Formula, Space group, System, Method, Remark, Result, experimental value
In2GaAl2O6N, "P63mc, hexagonal", -, r2SCAN, -, volumetric mass density 5.83 g/cm3; ΔE vs. competing phases 52 meV/atom; cohesive energy Ec 5.26 eV per atom, -
Hf2TiPt2AuZn3, Cmcm, (131) surface, PBEsol, -, E_surf 1.81 J/m², -
copper monoselenide (CuSe), "P4/nmm, tetragonal", -, r2SCAN, -, net magnetic moment μ 0.00 Bohr magnetons per atom, -
gallium monoxide (GaO), "Pnnm, orthorhombic", -, "an independent-particle absorption spectrum (r2SCAN, shifted to HSE06's gap)", -, calculated blueshift of the optical absorption onset from the electronic band gap 0.02 eV; 589 nm birefringence 0.234; refractive index n (λ = 589 nm) 2.07, -
PbZrS3, "Pnma, orthorhombic", -, r2SCAN+rVV10, -, atomic volume 23.2 Å³/atom, volume = 23.63 Å³/atom (diffraction)
Li2Sn2Te3, "R-3m, rhombohedral", -, r2SCAN+rVV10, -, volumetric mass density 5.33 g/cm3; ΔE vs. competing phases 43 meV/atom; cohesive energy Ec 3.15 eV per atom, -
MgHf2N3, "C2/m, monoclinic", -, "r2SCAN, for the best-conducting or the mean polarisation", -, lowest plasmon excitation energy (polarization-averaged or polarized along the best-conducting direction) 2.03 eV, -
Ba2SmMoO6, "C2/m, monoclinic", -, r2SCAN+U, 4f moments left out, net magnetic moment μ 0.00 Bohr magnetons per atom, -
Tl2GeS4, "P21/c, monoclinic", -, r2SCAN+rVV10, -, ΔHf -0.42 eV per atom, -
Fe5AlS8, "F-43m, cubic", -, r2SCAN, -, maximum on-site magnetic moment 3.58 μB; magnetisation μ0M 0.61 T; modulus of the electron spin polarization P(EF) 96 %, -
LiCuO2, Pmmm, -, r2SCAN+U, -, ΔHf -1.19 eV per atom, -
Mg4CdS5, "I4/m, tetragonal", -, fully quasi-harmonic phonons in HSE06 (with r2SCAN's k-mesh correction), -, full-QHA orientation-averaged linear expansion coefficient αL at room temperature with the HSE06 hybrid functional 18.1 ×10⁻⁶ K⁻¹, -
BiMo3Te3, "Imma, orthorhombic", (0 0 1) surface, r2SCAN+rVV10, -, work function 4.60 eV, -
anatase HfO2, I41/amd, -, "PBE0, of the electrons alone, at long wavelengths", -, n_max − n_min 0.006; refr. index 1.899, HfO2 (phase not stated): refractive index = 1.95 (infrared)
CsSr2I5, "Cmcm, orthorhombic", -, the Bethe-Salpeter equation (on r2SCAN's bands), -, S1 exciton binding energy (BSE) 1.030 eV; splitting between the lowest singlet and the lowest bright exciton 232 meV; energy difference ΔE between the first non-dark singlet state and the lowest singlet state 0.000 meV; total oscillator strength density of the lowest-lying bright exciton 0.49 per nm³; oscillator strength of the first bright exciton along its strongest polarization direction 1.5 per nm³; singlet–triplet energy gap ΔEST 99.0 meV, -
Mg2Hf3N4, "R-3m, rhombohedral", -, r2SCAN, -, shear modulus G 82 GPa; Young modulus 211 GPa, -
LiAl(CN2)2, "I-42d, tetragonal", -, B3LYP, -, ΔHf -0.63 eV per atom, -
GaAlO3, "R32, rhombohedral", -, r2SCAN, -, "κph,a (300 K, r2SCAN BTE) 14.28 W/(m K); r2SCAN lattice thermal conductivity κL in the b direction at room temperature from the phonon Boltzmann equation 14.28 W/(m K); lattice thermal conductivity along [001] at room temperature obtained by solving the BTE with r2SCAN force constants 15.73 W/(m K); cutoff MFP giving half of the total lattice thermal conductivity at room temperature by the BTE with the r2SCAN meta-GGA 63.3 nm; isotope-pure κph at room temperature, averaged over directions (BTE, r2SCAN) 14.87 W/(m K); relative weight of four-phonon processes in the scattering of heat-conducting phonons at room temperature (r2SCAN Boltzmann transport) 3.2 %", -
cadmium diarsenide (CdAs2), "I4122, tetragonal", -, "an optimally tuned hybrid (PBE-based, with a spin-orbit correction)", -, "calculated Eg,dir − Eg,fund (OT hybrid functional) 0.56 eV", -
Cu3HgZn2GaSiTe8, "P2, monoclinic", -, r2SCAN, -, "phonon thermal conductivity κph in the direction where it is highest, from the Boltzmann equation with r2SCAN at room temperature 2.83 W/(m K); isotope-pure κph at room temperature, averaged over directions (BTE, r2SCAN) 2.59 W/(m K); relative weight of four-phonon processes in the scattering of heat-conducting phonons at room temperature (r2SCAN Boltzmann transport) 17.5 %; cutoff MFP giving half of the total lattice thermal conductivity at room temperature by the BTE with the r2SCAN meta-GGA 54.0 nm; κph,a (300 K, r2SCAN BTE) 2.81 W/(m K); r2SCAN lattice thermal conductivity κL in the b direction at room temperature from the phonon Boltzmann equation 2.07 W/(m K)", -
Sb3AsO6, "R-3m, rhombohedral", (11-23) surface, r2SCAN+rVV10, -, E_surf 0.26 J/m², -
Hf2Zr2AsN4Br2, "R-3m, rhombohedral", -, "r2SCAN+D4, with independent particles", -, film extinction coefficient at 248 nm 1.66; index of refraction of the film at 248 nm 2.87, -
Mg2TiS4, Cmmm, -, rev-vdW-DF2, -, volumetric mass density 2.77 g/cm3; ΔE vs. competing phases 45 meV/atom, -
YInSn2, "P4/mmm, tetragonal", (1 1 0) surface, PBEsol, -, E_surf 0.77 J/m², -
SbS2, C2/m, -, r2SCAN+rVV10, -, ΔHf -0.26 eV per atom, -
Y5NiSe4, "I4/m, tetragonal", -, r2SCAN, the magnetic order is undecided, net magnetic moment μ 0.08 Bohr magnetons per atom, -
Mn3Al4Ge2, "Fdd2, orthorhombic", -, r2SCAN, -, volumetric mass density 5.45 g/cm3; ΔE vs. competing phases 100 meV/atom; cohesive energy Ec 3.67 eV per atom; DOS(EF) 0.40 per eV per atom, -
PdGe2O6, "P-31m, trigonal", -, r2SCAN, -, atomic volume 9.7 Å³/atom, -
ScInSe2, "R-3m, rhombohedral", "temperature: 600, bands: hse06, carriers: electrons, doping: 19", perturbation theory (r2SCAN), -, electronic contribution to the dielectric constant as entered in AMSET 10.8, -
Sc2CO, Fd-3m, -, HSE06, -, net magnetic moment μ 0.00 Bohr magnetons per atom, -
InZr3N4, "Pm-3m, cubic", -, r2SCAN, -, net magnetic moment μ 0.00 Bohr magnetons per atom, -
Ta3SeS8, P21/m, (203) surface, r2SCAN+rVV10, -, E_surf 0.24 J/m², -